MgS2C2N2 [#15] was studied in HSE06, where its calculated E_g (direct) equals 4.53 eV, its D_calc equals 1.79 g/cm^3 and its energy relative to competing phases equals 285 meV/atom.

cubic perovskite TaKO3 was studied in HSEsol, where its calculated E_g (direct) equals 4.20 eV, its D_calc equals 7.16 g/cm^3 and its energy relative to competing phases equals -80 meV/atom. In the lab, it shows a smallest direct gap of 4.15 eV (295 K, spectroscopic ellipsometry) and a density of 7.012 g/cm³ (cubic perovskite).

Ta2Cd4O9 [#165] was studied in HSE06, where its calculated E_g (direct) equals 3.94 eV.

Within HSE06, VBiCa2O6 [#36] is found to have a calculated E_g (direct) of 4.13 eV and a calculated SOC-corrected band gap of 3.98 eV.

Within HSE06, AlZn2O2N [#36] is found to have a calculated E_g (direct) of 3.09 eV.

BiY3O6 [#148] was studied in HSE06, where its calculated E_g (direct) equals 3.86 eV.

Within HSE06, NbAgO3 [#63] is found to have a calculated E_g (direct) of 2.36 eV. When NbAgO3 (Pbcm) is measured, the band gap is 2.8 eV (polycrystal, UV-vis absorption).

W4Sr7O19 [#12] was studied in HSE06, where its calculated E_g (direct) equals 4.31 eV, its calculated SOC-corrected band gap equals 4.25 eV, its D_calc equals 6.90 g/cm^3 and its energy relative to competing phases equals 6 meV/atom.

Within HSE06, CeCs2O3 [#36] is found to have a calculated E_g (direct) of 4.12 eV, a D_calc of 5.20 g/cm^3 and an energy relative to competing phases of -40 meV/atom.

Within HSE06, In2BaTe4 [#66] is found to have a calculated E_g (direct) of 1.84 eV and a calculated SOC-corrected band gap of 1.40 eV.

In4CdSb4Se [#44] was studied in HSE06+D3, where its calculated E_g (direct) equals 0.58 eV, its calculated SOC-corrected band gap equals 0.40 eV, its D_calc equals 5.85 g/cm^3 and its energy relative to competing phases equals 24 meV/atom.

Within HSE06, CuZnGaS3 [I-42d] is found to have a calculated E_g (direct) of 2.41 eV and a calculated SOC-corrected band gap of 2.40 eV.

Within HSE06, SrLi2I4 [#12] is found to have a calculated E_g (direct) of 5.08 eV.

Zn2Ca3Li2P4 [#12] was studied in HSE06, where its calculated E_g (direct) equals 1.79 eV.

Within HSE06, AgCdInS3 [Cm] is found to have a calculated E_g (direct) of 1.24 eV.

Tl2BaTe2 [R-3m] was studied in HSE06, where its calculated E_g (direct) equals 2.15 eV and its calculated SOC-corrected band gap equals 1.56 eV.